MgCdSn2O6 [R3], -0.75% biaxial strain in the (10-10) plane | GGA-PBEsol | calculated band gap: 1.7 eV
ordered GaAs0.75Sb0.25 [Cm], (001)-plane biaxial strain: +1.5%, cell clamped out of plane | GGA-PBEsol | calculated band gap: 0.0 eV [measured: GaAs0.75Sb0.25 (alloy, F-43m): band gap = 1.08 eV (film, 300 K, photoemission)]
HAlO2, two-dimensional (2D) nanosheet, uniaxial strain of +1.2% in the sheet plane, transverse to the shortest primitive vector | r²SCAN+D4 | calculated band gap: 5.1 eV
PbCd5S3Se3 [Cm] | HSE06@PBE | calculated band gap: 1.5 eV
YAlO3 [R-3], at 8 GPa | AM05 | calculated band gap: 4.8 eV
GeBi2Sb2Se7 [P3m1], +3% shear, axes [1-100] and [0001] | PBE0@PBE (remark: doubtful: the step to a band edge, which was taken from another method's bands, may not hold here) | calculated band gap: 0.7 eV
Pb2SbNbO6 [Amm2], under biaxial strain of +1.6% in the (001) plane | GGA-PBEsol | calculated band gap: 1.8 eV
MoZr4N5 [Immm] | r²SCAN | calculated band gap: 0.0 eV
AgMgHBr2 [P2/m], on the lattice of NaMgHBr2 | PBEsol0 | calculated band gap: 3.6 eV
cuprite-structure Ag2O | HSE06@PBE | calculated band gap: 1.2 eV [measured: band gap = 1.2 eV (300 K)]
SnZrS2 [R-3m], under 0.5 GPa pressure | LDA | calculated band gap: 0.0 eV
c-Na3PS4 | GGA-PBE | calculated band gap: 2.2 eV [measured: Na3PS4 (P-421c): band gap = 4.05 eV (powder, UV-vis diffuse reflectance)]
ScTe [P63/mmc], +1% [0001] uniaxial strain | r²SCAN | calculated band gap: 0.0 eV
Ti2O3 [R-3c], lattice fixed to that of In2O3 | revPBE | calculated band gap: 0.0 eV [measured: unstrained Ti2O3 (corundum): band gap = 0.1 eV (approximate, low-temperature semiconducting phase)]
ordered Sn0.5Si0.5SSe [C2], under biaxial strain of +1.5% in the (001) plane | HSE06@PBE | calculated band gap: 2.6 eV
InGaO3 [R3c], -0.8% biaxial strain in the (0001) plane | GGA-PBEsol | calculated band gap: 1.8 eV [measured: unstrained InGaO3 (β-Ga2O3 type, C2/m): band gap = 3.3 eV (approximate)]
Zr4Al2CN [P-31m] | BLYP | calculated band gap: 0.0 eV
ordered Hf0.25Zr0.25Ti0.5O2 [P422], -1.5% [110] uniaxial strain | SCAN | calculated band gap: 3.4 eV
Ba2TiSnO6 [Pmm2] | GGA-PBE | calculated band gap: 1.7 eV
TiCo2Bi [Fm-3m], lattice fixed to that of TiCo2Sn | GGA-PBEsol | calculated band gap: 0.0 eV
ordered InAl0.5Ga0.5O3 [R3], (0001)-plane biaxial strain: -3%, cell clamped out of plane | PBE0@PBE | calculated band gap: 4.7 eV
BiVC2 [R3m] | PBE+D3(BJ) | calculated band gap: 0.2 eV
Ga3Al3As2Sb4 [Cm], (100)-plane biaxial strain: -2.4%, cell clamped out of plane | GGA-PBEsol | calculated band gap: 0.3 eV
Tl2SeBr6 [Fm-3m] | HSE06@PBE | calculated band gap: 2.4 eV
Na3V6N11 [P4bm], -3% [100] uniaxial strain | PBE0 | calculated band gap: 2.5 eV
ordered TlGaS0.5Se1.5 [P3m1] | HSE06@PBE (remark: doubtful: the gap is so narrow that the bands may be crossed or inverted) | calculated band gap: 0.0 eV
GaB2N2P [Amm2] | HSE03 | calculated band gap: 1.5 eV
naquite (FeSi) | GW (G0W0@PBE) (remark: doubtful: the step to a band edge, which was taken from another method's bands, may not hold here) | calculated band gap: 0.2 eV [measured: band gap = 0.07 eV (cubic B20, single crystal, infrared reflectivity)]
InGaNBi [P3m1], +3.38% shear, axes [11-20] and [1-100] | GGA-PBE | calculated band gap: 0.0 eV
kesterite-type Cu2ZnSnS4, under biaxial strain of +1.6% in the (001) plane | GGA-PBEsol (remark: doubtful: the gap is so narrow that the bands may be crossed or inverted) | calculated band gap: 0.1 eV
CoAgGa [P3m1], FM | GGA-PBE | calculated band gap: 0.0 eV
KGaF4 [I-4m2] | GGA-PBE | calculated band gap: 5.3 eV